DFT results

Al5Cu3Ru2 (space group #12) by MACE-MPA-0 (machine-learned potential) => shear modulus (Hill average) 66.93 GPa, Young's modulus (Hill average) 175.7 GPa
ordered TiGe0.5Si0.5O4 (space group #5) by rigid-ion Morse (force field) (remark: doubtful) => shear modulus (Hill average) 31.04 GPa, Young's modulus (Hill average) 84.80 GPa, highest zone-centre vibration of the computed cell 1050 cm⁻¹, Poisson's ratio (Hill average) 0.366, longitudinal speed of sound in a polycrystal 8.292 km/s, transverse speed of sound in a polycrystal 3.811 km/s
PdPtW (space group #44) by MACE-MPA-0 (machine-learned potential) => shear modulus (Hill average) 131.5 GPa, Young's modulus (Hill average) 343.6 GPa, Poisson's ratio (Hill average) 0.307, longitudinal speed of sound in a polycrystal 5.186 km/s, transverse speed of sound in a polycrystal 2.738 km/s, elastic Debye temperature 367.0 K
ordered Ta0.5Nb0.5Ru (space group #123) by PET-MAD-S 1.6 (machine-learned potential) => shear modulus (Hill average) 49.50 GPa, Young's modulus (Hill average) 136.9 GPa, elastic constant C11 318.0 GPa, elastic constant C12 125.3 GPa, elastic constant C13 150.6 GPa, elastic constant C33 262.3 GPa
Al2NP (space group P3m1) by PET-OMat-S (machine-learned potential) => shear modulus (Hill average) 58.81 GPa, Young's modulus (Hill average) 150.4 GPa, elastic constant C11 182.2 GPa, elastic constant C12 61.62 GPa, elastic constant C13 76.61 GPa, elastic constant C33 239.5 GPa
HfMgO5Ti (space group #12) by SevenNet-l3i5+D3(BJ) (machine-learned potential) => shear modulus (Hill average) 62.70 GPa, Young's modulus (Hill average) 165.9 GPa, Poisson's ratio (Hill average) 0.323, longitudinal speed of sound in a polycrystal 6.565 km/s, transverse speed of sound in a polycrystal 3.359 km/s, elastic Debye temperature 484.7 K
ordered GeS0.2Te0.8 (space group #8) by PBEsol => shear modulus (Hill average) 31.89 GPa, Young's modulus (Hill average) 77.34 GPa, Poisson's ratio (Hill average) 0.213, longitudinal speed of sound in a polycrystal 3.785 km/s, transverse speed of sound in a polycrystal 2.286 km/s
CuInSe2 (copper indium diselenide) (space group #156) by PET-MAD-S 1.6 (machine-learned potential) => shear modulus (Hill average) 18.45 GPa, Young's modulus (Hill average) 49.80 GPa, elastic constant C11 88.73 GPa, elastic constant C12 47.65 GPa, elastic constant C13 29.88 GPa, elastic constant C33 104.2 GPa; vs lab value: CuInSe2 (I-42d): shear modulus 21.81 GPa (polycrystal, 295 K, from pulse-echo speeds of sound); CuInSe2 (chalcopyrite, I-42d): Young's modulus 68.8 GPa (ultrasound)
Ag3In8Ni (space group #89) by SevenNet-0 (machine-learned potential) => shear modulus (Hill average) 2.66 GPa, Young's modulus (Hill average) 7.86 GPa, highest zone-centre vibration of the computed cell 128.2 cm⁻¹, energy of mixing from AgIn2 and NiIn2 in the I4/mcm structure 18.56 meV/atom, Poisson's ratio (Hill average) 0.475
As2Ga6PSb3 (space group #157) by MACE-MPA-0 (machine-learned potential) => shear modulus (Hill average) 29.40 GPa, Young's modulus (Hill average) 75.03 GPa, highest zone-centre vibration of the computed cell 331.9 cm⁻¹, energy of mixing from Ga2AsSb and Ga2PSb in the P3m1 structure -6.344 meV/atom
Co5Fe2 (space group #12) by EAM (force field) => shear modulus (Hill average) 49.33 GPa, Young's modulus (Hill average) 134.2 GPa, Poisson's ratio (Hill average) 0.361, longitudinal speed of sound in a polycrystal 5.133 km/s, transverse speed of sound in a polycrystal 2.397 km/s, elastic Debye temperature 358.8 K
ordered In0.4Al0.6P0.4As0.6 (space group #8) by MACE-MPA-0 (machine-learned potential) => shear modulus (Hill average) 31.89 GPa, Young's modulus (Hill average) 83.80 GPa, highest zone-centre vibration of the computed cell 408.2 cm⁻¹, Poisson's ratio (Hill average) 0.314, Vickers hardness (empirical estimate) 4.816 GPa, longitudinal speed of sound in a polycrystal 5.382 km/s
RuPtO4 (space group Cmmm) by MACE-MPA-0 (machine-learned potential) => shear modulus (Hill average) 60.73 GPa, Young's modulus (Hill average) 164.8 GPa
Cd2HgS2Te (space group #156) by PBEsol => shear modulus (Hill average) 14.55 GPa, Young's modulus (Hill average) 39.91 GPa, elastic constant C11 75.95 GPa, elastic constant C12 41.58 GPa, elastic constant C13 36.57 GPa, elastic constant C33 84.45 GPa
Cu2InAl3 (space group Fmm2) by PET-OMat-S (machine-learned potential) => shear modulus (Hill average) 21.42 GPa, Young's modulus (Hill average) 59.15 GPa
ordered In0.8Al0.2As (space group #8) by PET-OMat-S (machine-learned potential) => shear modulus (Hill average) 27.77 GPa, Young's modulus (Hill average) 70.57 GPa, Poisson's ratio (Hill average) 0.271, Vickers hardness (empirical estimate) 4.193 GPa, longitudinal speed of sound in a polycrystal 4.180 km/s, transverse speed of sound in a polycrystal 2.343 km/s